First-principles data

PBE gives the (001) surface of wolframite-type MnMoO4 [P2/c] (5.0 Å film) (remark: not the ground state) a net magnetic moment μ of 0.8 μB/atom.
PBEsol gives the (110) surface of CoGe [Pm-3m] (6.1 Å film) a net magnetic moment μ of 0.0 μB/atom.
vdW-DF-cx gives the (11-20) surface of CoAl [R-3m] (9.4 Å film) a net magnetic moment μ of 0.3 μB/atom.
PBE predicts that the CoNiSi2(110) surface [Pmm2, no. 25] (slab thickness = 8.6 Å) has a net magnetic moment μ of 0.0 μB/atom.
PBE+rVV10L predicts that CoFe [Cmmm] has a net magnetic moment μ of 2.2 μB/atom. When CoFe (phase not stated) is measured, the saturation moment per atom is 2.4 μB (293 K).
PW91 predicts that LiSr3IrO6 [R-3c, no. 167] has a net magnetic moment μ of 0.2 μB/atom.
PBE gives Rh2Cu [I4/mcm] a net magnetic moment μ of 0.6 μB/atom.
revTPSS gives FeIrCo12 [R-3, no. 148] a net magnetic moment μ of 1.7 μB/atom.
LDA gives the TiAlO3(11-20) surface [R3c, no. 161] (slab thickness = 7.4 Å) a net magnetic moment μ of 0.2 μB/atom.
LDA predicts that Mn2CdSi [P4/mmm, no. 123] has a net magnetic moment μ of 1.1 μB/atom.
PBEsol gives the RhCo(10-10) surface [P63/mmc, no. 194] (slab thickness = 4.5 Å) a net magnetic moment μ of 1.3 μB/atom.
LDA gives hexagonal FeTe a net magnetic moment μ of 1.0 μB/atom.
WC predicts that RuTiO4 [Cmmm, no. 65] has a net magnetic moment μ of 0.2 μB/atom.
LDA gives FeNi [Pm-3m] a net magnetic moment μ of 1.7 μB/atom. As measured, Fe0.5Ni0.5 (alloy, Fm-3m) has a saturation moment per atom of 1.65 μB (magnetisation).
PBE predicts that MoV3O8 [Cm, no. 8] has a net magnetic moment μ of 0.4 μB/atom.
PBEsol predicts that SrEuSiGe3 [Imm2] has a net magnetic moment μ of 1.1 μB/atom.
PBE+D3(BJ) predicts that VSe2 [P-3m1, no. 164] (remark: not the ground state) has a net magnetic moment μ of 0.1 μB/atom.
PBE gives the FeMoSi2(100) surface [P21, no. 4] (slab thickness = 9.3 Å) a net magnetic moment μ of 0.3 μB/atom.
PBEsol gives the PtNiCu2(010) surface [Cm, no. 8] (slab thickness = 4.0 Å) a net magnetic moment μ of 0.2 μB/atom.
PBEsol predicts that the MoFeCuMg(110) surface [P4mm, no. 99] (slab thickness = 7.5 Å) has a net magnetic moment μ of 0.6 μB/atom.
PBEsol predicts that the (11-20) surface of CoCu [R-3m] (4.9 Å film) has a net magnetic moment μ of 0.9 μB/atom.
PBEsol predicts that RuCoSi2 [P21, no. 4] has a net magnetic moment μ of 0.2 μB/atom.
r2SCAN predicts that V2MoWO8 [P1, no. 1] has a net magnetic moment μ of 0.5 μB/atom.
r2SCAN predicts that a (010) surface slab of FeNiB (~8 Å thick ({100} of the parent tetragonal lattice), outermost Fe replaced by Mn) has a net magnetic moment μ of 1.0 μB/atom.
r2SCAN gives Fe2Co3Al [P4/mmm] a net magnetic moment μ of 1.7 μB/atom.
PBEsol predicts that the CoCuAl2(110) surface [P4/mmm, no. 123] (slab thickness = 6.1 Å) (remark: doubtful) has a net magnetic moment μ of 0.0 μB/atom.
r2SCAN gives Ti2MoWC2N2 [Pm, no. 6] a net magnetic moment μ of 0.2 μB/atom.
PBEsol predicts that the (110) surface of ScTaRuFe [P4mm] (6.6 Å film) has a net magnetic moment μ of 0.2 μB/atom.
WC predicts that the CuNi(110) surface [P4/mmm, no. 123] (slab thickness = 7.0 Å) has a net magnetic moment μ of 0.3 μB/atom.
r2SCAN+rVV10 gives IrPtRh4Co6 [P1, no. 1] a net magnetic moment μ of 1.4 μB/atom.
PBE gives TiMnZnPb [Pmm2, no. 25] a net magnetic moment μ of 0.7 μB/atom.
r2SCAN predicts that a sheet of SnNbVS6 [Cm] (1 layer) has a net magnetic moment μ of 0.2 μB/atom.